Computed values

At the DFT-PBEsol level, In5C3As [P63mc] shows a volume per atom of 19 Å³/atom.

According to DFT (LDA), trigonal Hf2S3Te [P3m1] has a volume per atom of 23 Å³/atom.

At the DFT-HSE06 level, monoclinic Al7Cu6Pt [P2/m] shows a volume per atom of 14 Å³/atom.

According to DFT-PBEsol, tetragonal CuAu2As [P4/mmm] has a volume per atom of 16 Å³/atom.

At the DFT-PBEsol level, tetragonal Co2LiSbSe4 [I-42m] (-0.5% (001) biaxial strain) shows a volume per atom of 22 Å³/atom.

At the LAK level, TiO2 [P63/mmc] (at 4 GPa) shows a volume per atom of 24 Å³/atom. When TiO2 (P42/mnm) at ambient pressure is measured, the volume is 10.39 Å³/atom (diffraction).

According to DFT-HSE06, cubic Al2Ca6O [Fm-3m] has a volume per atom of 27 Å³/atom.

At the DFT-PBEsol level, orthorhombic Al2Fe3Mn [Cmmm] (pressurized to 8 GPa) shows a volume per atom of 11 Å³/atom.

At the DFT (LDA) level, tetragonal BiCu2In2Sb [P-4m2] shows a volume per atom of 22 Å³/atom.

According to DFT-r2SCAN, lonsdaleite Si has a volume per atom of 20 Å³/atom. Measurements on Si (Fd-3m) find a volume of 20.02 Å³/atom (diffraction).

According to PET-OMat-S (machine-learned potential), NiIr3Ga4 [Im-3m] has a volume per atom of 14 Å³/atom.

According to PET-OMat-S+D3(BJ) (machine-learned potential), trigonal InAlN2 [P3m1] has a volume per atom of 13 Å³/atom.

According to DFT-r2SCAN, orthorhombic HfO2 [Pbcn] has a volume per atom of 12 Å³/atom. In experiments on HfO2 (P21/c), the volume is 11.53 Å³/atom (diffraction).

According to PET-OMat-S (machine-learned potential), MoTlF6 [R-3] has a volume per atom of 24 Å³/atom.

At the PET-OMat-S (machine-learned potential) level, TiMo3V2N6 [P3m1] shows a volume per atom of 10 Å³/atom.

At the MS-B86bl level, tetragonal Cu2ScGeP [I4mm] shows a volume per atom of 15 Å³/atom.